DFT results

Sr2NI (space group R-3m), (11-20) surface, 5.9 Å film; PBEsol+D3(BJ); ionisation energy 2.30 eV
cubic diamond (carbon), neutral F interstitial defect, 54-atom cell; DFT-PBEsol; theoretical largest gap near EF 3.095 eV; theoretical ε(lowest unoccupied) − ε(highest occupied) 0.000 eV; vs observed: undoped C (diamond, Fd-3m): band gap 5.4 eV (300 K)
LiGaSi (space group F-43m); vdW-DF-C09; bulk modulus B 61 GPa
ZnK4P2 (space group R-3m, rhombohedral); PBE0@PBE; theoretical Eg 2.28 eV
PbMgO2 (space group P4/nmm, tetragonal), (100) surface, 8.0 Å film; DFT-PBE; ionisation energy 4.43 eV
W4As4IBr3 (space group Pm, monoclinic); r2SCAN+D3(BJ); average nearest-neighbor distance around I (CN = 3) 2.818 Å; average nearest-neighbor distance around Br (CN = 3) 2.606 Å
Al3Ga2As5 (space group R3m, rhombohedral), (11-20) surface, 8.1 Å film; LAK; CBM depth below vacuum 3.92 eV
MgZn3O4 (space group Amm2); DFT (LDA); E_form -2.01 eV per atom
MoSiC2 (space group R3m, rhombohedral), (11-20) surface, 7.8 Å film; DFT-PBEsol (remark: doubtful: it includes the strain energy of another functional's geometry); γ_surf 2.17 J/m²
2H-tungsten disulfide (space group P6_3/mmc, hexagonal), As on the S site, under +3% of biaxial strain in the (0001) plane, 1 in 16; PET-MAD-S 1.6+D3(BJ) (machine-learned potential); ΔE_sub 1.67 eV
Cd4Se3Te (space group Cm, monoclinic); DFT (LDA); theoretical ε(lowest unoccupied) − ε(highest occupied) 0.183 eV
WC-type NbN (space group P-6m2), (11-20) surface, 5.8 Å film; DFT (LDA); work function Φ 4.28 eV; vs observed: NbN (phase not stated): work function 3.92 eV
GaInN2 (space group Pmc2_1, orthorhombic), (010) surface, 11.8 Å film; DFT (LDA) (remark: doubtful: it includes the strain energy of another functional's geometry); γ_surf 1.64 J/m²
Sn4Tl2AgCuP8 (space group C2, monoclinic); PET-OMat-S (machine-learned potential); E_form 0.01 eV per atom
hexagonal palladium silicide, (10-10) surface, 11.2 Å film; SevenNet-0 (machine-learned potential); γ_surf 1.04 J/m²
cadmium antimonide (CdSb) (space group Pbca, orthorhombic), (010) surface, 8.2 Å film; PBE+D3(BJ) (remark: doubtful: it includes the strain energy of another functional's geometry); γ_surf 0.61 J/m²
tetragonal WSi2 (space group I4/mmm), (001) surface, 15.6 Å film; r2SCAN+SOC; mean density of states in a window of roughly ±0.2 eV centred on EF 0.271 states/eV per atom
half-Heusler SnCuMg; DFT-PBEsol; lattice parameter a 6.153 Å; ρ 5.891 g cm⁻³; mean nearest-neighbour (NN) spacing 2.664 Å; minimum interatomic distance 2.664 Å; vs observed: a = 6.26 Å (CaF2 type)
MgZnCl4 (space group P-4m2); DFT-PBEsol; theoretical largest gap near EF 3.926 eV; theoretical ε(lowest unoccupied) − ε(highest occupied) 3.926 eV
PdPtGeSi (space group Pmc2_1, orthorhombic); DFT (LDA); mean density of states in a window of roughly ±0.2 eV centred on EF 0.260 states/eV per atom
CoMoSi (space group Pnma, orthorhombic), (001) surface, 10.4 Å film; revPBE; mean density of states in a window of roughly ±0.2 eV centred on EF 0.932 states/eV per atom
Pb2HfZrS6 (space group Pmc21); WC; electron effective mass 0.65 m_e
cubic magnesium peroxide, neutral missing Mg atom, 24-atom cell, Mg-rich; DFT-r2SCAN; formation energy 8.93 eV
NbMoIr2Si2 (space group Pmc21); RPBE; magnetic moment per atom 0.07 μ_B/atom
Al2Ga2PAs3 (space group P1, triclinic), neutral Ga-on-As antisite (site 3 of 3), 32-atom cell, from the pure elements; DFT-PBEsol (remark: doubtful: it includes the strain energy of another functional's geometry); formation energy 2.88 eV
Cd2AsCl (space group R3m, rhombohedral); PET-OMat-S (machine-learned potential) (remark: without LO-TO splitting); top zone-centre optical mode 202 1/cm
WNbSe4 (space group Cm, monoclinic), 2D slab, 2 layers; PBE+D3(BJ); work function Φ 5.41 eV
Mg3BrCl5, 2D slab; r2SCAN+D3(BJ) (remark: doubtful: it includes the strain energy of another functional's geometry); mixing energy relative to isostructural MgCl2 and MgBr2 sheets 2.231 meV per atom
BaSrTiSnO6 (space group Pmm2), neutral O vacancy (next to 1 Ti), 30-atom cell, from the pure elements; MACE-MPA-0 (machine-learned potential); formation energy 4.56 eV
SiO2 (space group Pna21), (010) surface, 7.1 Å film; DFT-PBEsol; CBM depth below vacuum 4.35 eV; vs observed: SiO2 (amorphous): electron affinity 0.9 eV (298 K)
hafnium oxide (HfO2) (space group Pca2_1, orthorhombic), (100) surface, 7.8 Å film; DFT-PBEsol; theoretical direct band gap 2.185 eV; vs observed: bulk HfO2 (monoclinic, P21/c): smallest direct gap 5.61 eV (powder, 300 K, diffuse reflectance)
Ni2GeSi (space group Pmn21), (010) surface, 10.8 Å film; DFT-PBE; mean density of states in a window of roughly ±0.2 eV centred on EF 0.457 states/eV per atom